Computed values

[r2SCANh] B1 caesium hydride: elastic stiffness constant C33 = 24.7 GPa, elastic stiffness constant C44 = 4.7 GPa, elastic stiffness constant C66 = 4.7 GPa
[rVV10] PbCl2-type thorium(IV) sulfide: calculated band gap = 1.10 eV
[vdW-DF-cx] C49 zirconium disilicide: a-axis lattice constant = 3.687 angstrom, b = 14.675 angstrom, lattice parameter c = 3.665 angstrom; vs experiment: a = 3.72, b = 14.76, c = 3.67 Å (diffraction, on the paper's own axes)
[optB88-vdW] La2O2(SO4) (C2/c): a-axis lattice constant = 14.401 angstrom, b = 4.295 angstrom, lattice parameter c = 8.405 angstrom, lattice parameter β = 107.10 °; vs experiment: a = 14.362, b = 4.288, c = 8.391 Å (single crystal, single-crystal diffraction, on the paper's own axes)
[HSEsol] BaSm2CuO5 (Pnma): a-axis lattice constant = 12.248 angstrom, b = 5.696 angstrom, lattice parameter c = 7.216 angstrom; vs experiment: a = 12.405, b = 5.744, c = 7.283 Å (diffraction, on the paper's own axes)
[MS2] NaLiHSiB3O8 (P21/c): a-axis lattice constant = 6.739 angstrom, b = 13.832 angstrom, lattice parameter c = 7.663 angstrom, lattice parameter β = 124.19 °
[r2SCAN0] perovskite potassium trifluorozincate (Pm-3m): ion-clamped dielectric constant = 2.14; vs experiment: electronic permittivity 2.17 (single crystal, infrared reflectivity at room temperature)
[PBE0] double perovskite barium magnesium tungstate: highest zone-centre mode frequency (LO/TO splitting included) = 833 1/cm